First-principles data

At the revPBE0 level, Hg2Cd4SeTe5 [P3m1] shows a calculated Eg of 1.38 eV.
According to r2SCAN, intermetallic CdRhNiPb [F4̄3m] has a calculated Eg of 0.00 eV.
According to r2SCAN, BaIr [R-3m] (at 2 GPa) has a calculated Eg of 0.00 eV.
According to LDA, PtS2 [R-3m] (-3.6% biaxial strain in the (0001) plane, other dimensions held) has a calculated Eg of 0.32 eV. Experimentally, unstrained PtS2 (P-3m1) has a band gap of 0.95 eV (layer-type structure).
According to MGGAC, Mn2RhB2 [Cmmm] has a calculated Eg of 0.00 eV.
According to HSE06, the indium gallium aluminum nitride In₃GaAlN₅ [R3m] (ε_biax = +3% in the (101̄0) plane, all other strains zero) has a calculated Eg of 0.95 eV.
At the DD-r2SCANH level, 3R-CuScO₂ shows a calculated Eg of 3.86 eV. Experimentally, it has an optical gap of 3.88 eV (3-layer polytype, powder, UV-vis absorption spectra).
According to HISS+SOC, InBa₂PO₆ [Fm3̄m] (lattice parameters set to Ba₂InSbO₆ values) has a calculated Eg of 1.73 eV.
According to optB86b-vdW, intermetallic Ta₄NiIr₇ [C2/m] (ε_biax = +2% in the (001) plane, all other strains zero) has a calculated Eg of 0.00 eV.
According to HSE06, intermetallic NiRh₅ [P6̄m2] has a calculated Eg of 0.00 eV.
According to GW (G0W0@r2SCAN), ordered Cd₀.₂₅Zn₀.₇₅Te [R3m] has a calculated Eg of 2.15 eV.
According to evGW0@r2SCAN, weberite-type La3TaO7 [Cmcm] (+0.5% uniaxial strain along [100]) has a calculated Eg of 5.73 eV. Experiment gives unstrained La3TaO7 (orthorhombic weberite, Cmcm) a band gap of 4.6 eV.
At the PBEsol+D3(BJ) level, Al₃GaSb₂Bi₂ [Fmm2] (uniaxially strained by -3% along [010]) shows a calculated Eg of 0.21 eV.
At the RS-DDH level, CaB₂SiO₆ [R3̄] (+1% (112̄0) biaxial strain) shows a calculated Eg of 9.41 eV.
According to r2SCAN, intermetallic NbAl [P6̄m2] has a calculated Eg of 0.00 eV.
According to GW (G0W0@PBEsol), Bi₄Rh₄Se₃S [R3] (uniaxially strained by +1.6% along [112̄0]) has a calculated Eg of 0.56 eV.